DFT results

TASK gives C12H8O4S4 in C2221 (-1.2% biaxial strain in the (001) plane) a computed band-gap energy of 1.99 eV.
r2SCAN gives CsTiSe2 in C2/c (-1% biaxial strain in the (100) plane) a computed band-gap energy of 0.89 eV.
PBEsol+DMFT predicts that CrB₃ in R-3m (on the lattice of WB3) has a computed band-gap energy of 0.00 eV.
HSE06 predicts that HfTiN in P4/nmm (on the lattice of HfCrN) has a computed band-gap energy of 0.00 eV.
r2SCAN gives GaPtTiLi in F-43m (on the lattice of LiZrPtGa) a computed band-gap energy of 1.18 eV.
PBE0 gives tetragonal TiSnO₃ in P4mm a computed band-gap energy of 2.73 eV. In the lab, TiSnO3 (R-3) shows a band gap of 1.82 eV (powder, diffuse reflectance).
HISS gives NbF4 in I4/mmm (+1% biaxial strain in the (001) plane) a computed band-gap energy of 0.00 eV.
HSE06 predicts that TlTmTe₂ in R-3m (remark: not the ground state) has a computed band-gap energy of 0.00 eV.
PBEsol gives Al₄Co₂RhRu in I4/mmm (+1.5% biaxial strain in the (001) plane, other dimensions held) a computed band-gap energy of 0.00 eV.
HISS gives Al₈Te₃Se in Amm2 a computed band-gap energy of 0.00 eV.
LDA predicts that RhRb₃H₆ in Fm-3m (at 3 GPa) has a computed band-gap energy of 3.05 eV.
DD-RSH-CAM gives 4H-SiC in P63mc (started as P63mc) a computed band-gap energy of 3.33 eV. In experiments on it, the band gap is 3.26 eV (4H polytype).
PBEsol+DMFT gives Y3Ni2CuAl3 in P-62m a computed band-gap energy of 0.00 eV.
LAK gives Al2PAs in P-4m2 a computed band-gap energy of 2.00 eV.
rev-vdW-DF2 predicts that MnNiS2 in P-4m2 has a computed band-gap energy of 0.00 eV.
PBEsol predicts that VNbBr₆ in Fm-3m has a computed band-gap energy of 0.00 eV.
PBEsol predicts that CdGaCsCl₆ in P312 has a computed band-gap energy of 3.61 eV.
LDA (VWN) gives AlAg₄La₅ in P4/mmm a computed band-gap energy of 0.00 eV.
HSE06 gives InPd₂Ta in P4/mmm a computed band-gap energy of 0.00 eV.
PBEsol+DMFT gives D022 vanadium trialuminide in I4/mmm (+3.6% shear strain between [100] and [001]) a computed band-gap energy of 0.00 eV.
r2SCAN predicts that Al₂NiRu₂ in I4mm (+1.2% uniaxial strain along [001]) has a computed band-gap energy of 0.00 eV.
TASK gives Ba₄AsS₃ in Pm-3m (+3.6% biaxial strain in the (111) plane, other dimensions held) a computed band-gap energy of 0.00 eV.
TASK predicts that Al₃InRh₄ in P4/mmm (-3% biaxial strain in the (001) plane) has a computed band-gap energy of 0.00 eV.
HSE06 gives Cu₄AgDy in F-43m (+1% biaxial strain in the (111) plane) a computed band-gap energy of 0.00 eV.